DFT results

| Formula | Symmetry | System | Method | Remark | Result | lab value |
|---|---|---|---|---|---|---|
| Sn4O | Pm-3m | - | TM | - | density of states N(E) averaged over approximately E_F ± 0.2 eV 0.318 states/eV per atom | - |
| Re2S3Te | Pm | - | LDA (VWN) | - | density of states N(E) averaged over approximately E_F ± 0.2 eV 0.309 states/eV per atom | - |
| Al4CuCo | R-3m | - | DFT (PBEsol) | - | density of states N(E) averaged over approximately E_F ± 0.2 eV 0.475 states/eV per atom; Voigt–Reuss–Hill shear modulus 50.60 GPa; VRH Young's modulus 131.8 GPa; c11 179.8 GPa; c12 75.03 GPa; c13 78.35 GPa | - |
| NiIrLa | Imma | - | HSEsol | - | density of states N(E) averaged over approximately E_F ± 0.2 eV 0.446 states/eV per atom | - |
| Pd2YGe2 | I4/mmm | - | HSE06 hybrid DFT | - | density of states N(E) averaged over approximately E_F ± 0.2 eV 0.364 states/eV per atom | - |
| Ti2N | P-3m1 | on the lattice of Hf2N | BEEF-vdW | doubtful: a control may not isolate what it is meant to, or may not be quite as described | density of states N(E) averaged over approximately E_F ± 0.2 eV 1.037 states/eV per atom; polarization-averaged intraband plasma energy 2.951 eV; intraband plasma frequency ω_p (E ∥ ab) 2.792 eV; c-axis Drude plasma frequency 3.246 eV; direction-averaged ρλ 13.63 10⁻¹⁶ Ω m²; (ρλ)_ab 14.86 10⁻¹⁶ Ω m² | - |
| RuSrO3 | Imma | - | r²SCAN+D3(BJ)-ATM | - | density of states N(E) averaged over approximately E_F ± 0.2 eV 0.238 states/eV per atom; spin polarization near E_F -99.12 %; maximum local spin moment 1.250 μB | RuSrO3 (Pnma): ordered moment = 1.4 μB (for Ru, at a low temperature, by neutron diffraction, on a powder) |
| ZnIr2V | P4/mmm | - | r2SCAN meta-GGA | - | density of states N(E) averaged over approximately E_F ± 0.2 eV 0.721 states/eV per atom; average band velocity magnitude at E_F 5.060 10⁵ m/s | - |
| Al3CuIr2Zr3 | P-62m | - | HSE06 hybrid DFT | - | density of states N(E) averaged over approximately E_F ± 0.2 eV 0.238 states/eV per atom | - |
| In2RhY | Cmcm | (100) plane strained biaxially by +0.8% | r²SCAN+SOC | - | density of states N(E) averaged over approximately E_F ± 0.2 eV 0.535 states/eV per atom; strain-induced change in total energy 0.857 meV atom⁻¹; mean in-plane normal stress in the tension-positive convention 0.713 GPa | - |
| In3NAsSb | P3m1 | +1% strain applied along the [1-100] axis | HSE12 | - | density of states N(E) averaged over approximately E_F ± 0.2 eV 0.130 states/eV per atom | - |
| HfTe | P6_3mc | - | MS-PBEl | doubtful: the k-mesh, or the interpolation on it, may be too coarse | density of states N(E) averaged over approximately E_F ± 0.2 eV 0.634 states/eV per atom; average band velocity magnitude at E_F 1.815 10⁵ m/s | - |
| AlLa3O | Pm-3m | - | DFT (PBEsol) | - | density of states N(E) averaged over approximately E_F ± 0.2 eV 0.580 states/eV per atom; Voigt–Reuss–Hill shear modulus 41.17 GPa; VRH Young's modulus 104.1 GPa; c11 139.9 GPa; c12 40.61 GPa; c44 36.32 GPa | - |
| TiNiGe | P-6m2 | on the lattice of TiIrGe | DFT (PBEsol) | - | density of states N(E) averaged over approximately E_F ± 0.2 eV 0.738 states/eV per atom; average band velocity magnitude at E_F 2.499 10⁵ m/s | - |
| PbV5 | Cmmm | - | HSE06 hybrid DFT | - | density of states N(E) averaged over approximately E_F ± 0.2 eV 0.543 states/eV per atom | - |
| Zr2TaC3 | Immm | - | HSE06 hybrid DFT | - | density of states N(E) averaged over approximately E_F ± 0.2 eV 0.193 states/eV per atom | - |
| Cu3Ni2Sr | P6/mmm | - | DFT (PBEsol) | doubtful | density of states N(E) averaged over approximately E_F ± 0.2 eV 0.535 states/eV per atom | - |
| PtVSSe3 | Pm | - | rVV10 | - | density of states N(E) averaged over approximately E_F ± 0.2 eV 0.313 states/eV per atom; spin polarization near E_F 57.98 %; Voigt–Reuss–Hill shear modulus 23.93 GPa; VRH Young's modulus 61.00 GPa; maximum local spin moment 1.026 μB; Poisson's ratio (Voigt–Reuss–Hill average) 0.275 | - |
| InAgHf2 | P4/mmm | - | rSCAN | - | density of states N(E) averaged over approximately E_F ± 0.2 eV 0.722 states/eV per atom; average band velocity magnitude at E_F 4.088 10⁵ m/s | - |
| SrLa2Au | P4mm | - | HSE06 hybrid DFT | - | density of states N(E) averaged over approximately E_F ± 0.2 eV 1.018 states/eV per atom | - |
| AlInTiY | P4mm | lattice parameters set to YScInAl values | MS-B86bl | - | density of states N(E) averaged over approximately E_F ± 0.2 eV 0.568 states/eV per atom; average band velocity magnitude at E_F 3.491 10⁵ m/s; spin polarization near E_F 8.21 %; maximum local spin moment 1.125 μB | - |
| Zr2PdZn3In2 | P-4m2 | - | HSE06 hybrid DFT | - | density of states N(E) averaged over approximately E_F ± 0.2 eV 0.334 states/eV per atom | - |
| WPtRh | I4mm | - | DFT (PBEsol) | - | density of states N(E) averaged over approximately E_F ± 0.2 eV 0.716 states/eV per atom; average band velocity magnitude at E_F 5.223 10⁵ m/s; Voigt–Reuss–Hill shear modulus 140.5 GPa; VRH Young's modulus 363.3 GPa; c11 532.7 GPa; c12 121.0 GPa | - |
| AlCuRh2 | P4/mmm | - | v2-sregTM | - | density of states N(E) averaged over approximately E_F ± 0.2 eV 0.979 states/eV per atom; average band velocity magnitude at E_F 2.864 10⁵ m/s | - |
| TiTaC | Cm | - | r²SCAN+SOC | - | density of states N(E) averaged over approximately E_F ± 0.2 eV 0.686 states/eV per atom | - |
| La2Y2PSbBi2 | P2/m | -2.4% biaxial strain in the (100) plane | MS-PBEl | - | density of states N(E) averaged over approximately E_F ± 0.2 eV 0.156 states/eV per atom | - |
| ZnIrNb2 | P4/mmm | - | WC | - | density of states N(E) averaged over approximately E_F ± 0.2 eV 0.783 states/eV per atom; average band velocity magnitude at E_F 4.434 10⁵ m/s | - |
| TaHfN | Pmn2_1 | - | r2SCAN meta-GGA | - | density of states N(E) averaged over approximately E_F ± 0.2 eV 0.216 states/eV per atom; polarization-averaged intraband plasma energy 2.758 eV; direction-averaged ρλ 32.70 10⁻¹⁶ Ω m² | - |
| LaZrCo2Ga2 | P-3m1 | - | DFT-LDA | - | density of states N(E) averaged over approximately E_F ± 0.2 eV 0.823 states/eV per atom | - |
| SnCuSc | P6_3mc | - | optPBE-vdW | - | density of states N(E) averaged over approximately E_F ± 0.2 eV 0.212 states/eV per atom | - |
| Ag5Pt | P-62m | - | optB88-vdW | - | density of states N(E) averaged over approximately E_F ± 0.2 eV 0.289 states/eV per atom | - |
| ZrGeSb | P4/nmm | - | HISS | - | density of states N(E) averaged over approximately E_F ± 0.2 eV 0.273 states/eV per atom | - |